{"formula": "AsLiSe2", "sg": "Cc, No. 9", "xc": "PBE+D2", "volume [Å³/atom]": 20.7, "measured": "volume 21.74 Å³/atom (100 K, diffraction)"}
{"formula": "C3GeSi3Sn", "sg": "Cm, No. 8", "case": "uniaxial strain ∥ [100]: +1%", "xc": "r2SCAN", "calculated band gap [eV]": 0.22}
{"formula": "ordered W0.75Mo0.25Se2", "sg": "Pmm2, No. 25", "xc": "PBE+D3(BJ)", "calculated band gap [eV]": 0.80}
{"formula": "CNTaTi", "sg": "R3m, No. 160", "xc": "PBEsol", "density [g/cm³]": 10.36, "mean distance to the nearest neighbour [Å]": 2.149, "lattice constant a [Å]": 3.064, "lattice constant c [Å]": 15.06, "mean distance from the Ta site to its 6 nearest neighbours [Å]": 2.184}
{"formula": "AgBiFN", "sg": "P3m1, No. 156", "xc": "PET-MAD-S 1.6 (machine-learned potential)", "remark": "doubtful: it includes the strain energy of another functional's geometry", "formation energy [eV/atom]": 0.05}
{"formula": "Mg3Cd3S5Se", "sg": "P3m1", "xc": "PBE", "remark": "without LO-TO splitting", "highest zone-center phonon frequency [cm-1]": 367}
{"formula": "CdZnTe2", "sg": "P-4m2", "xc": "LDA", "density [g/cm³]": 6.090, "mean distance to the nearest neighbour [Å]": 2.643, "lattice constant a [Å]": 4.357, "lattice constant c [Å]": 6.220, "mean distance from the Te site to its 4 nearest neighbours [Å]": 2.678}
{"formula": "HfSnO4", "sg": "R-3m", "xc": "PBEsol", "mean electron effective mass [m_e]": 0.35}
{"formula": "BrPTi2", "sg": "P-6m2, No. 187", "case": "under biaxial strain of +2% in the (0001) plane", "xc": "PET-OMAD-S (machine-learned potential)", "energy relative to the unstrained cell [meV/atom]": 3.836, "mean in-plane stress, positive in tension [GPa]": 1.737}
{"formula": "LiH", "sg": "Fm-3m", "case": "-3% uniaxial strain along [110]", "xc": "PBE", "energy relative to the unstrained cell [meV/atom]": 2.628, "uniaxial stress, positive in tension [GPa]": -3.147}
{"formula": "As2AuGd", "sg": "Cmce, No. 64", "xc": "PBE+U", "volume [Å³/atom]": 21.1}
{"formula": "FNiV", "sg": "R3m, No. 160", "case": "(0001) biaxial strain, ε_∥ = -2.25%, ε_⊥ = 0", "xc": "TPSS", "density of states within about 0.2 eV of the Fermi level [states/eV per atom]": 0.868, "mean Fermi velocity [10⁵ m/s]": 2.964}
{"formula": "CuMnSb", "sg": "I-4m2, No. 119", "case": "uniaxial strain ∥ [001]: +1%", "xc": "PBE", "density of states within about 0.4 eV of the Fermi level [states/eV per atom]": 0.392, "largest spin moment on one atom [μB]": 3.743, "measured": "unstrained CuMnSb (cubic half-Heusler, F-43m): ordered moment 3.9 μB (for Mn)"}
{"formula": "ordered WS0.75Se1.25", "sg": "Pm, No. 6", "case": "+3.6% shear, axes [010] and [001]", "xc": "PBE+D3(BJ)", "mean distance to the nearest neighbour [Å]": 2.459, "shortest distance from S to its first shell of neighbours [Å]": 2.404, "longest distance from S to its first shell of neighbours [Å]": 2.418}
{"formula": "MgZn2O3", "sg": "P3m1", "xc": "r2SCAN", "hole mass (harmonic mean over directions) [m_e]": 0.946}
{"formula": "InN (indium nitride)", "xc": "PBE", "lowest optical phonon at the zone centre (negative if imaginary) [cm⁻¹]": 84.19}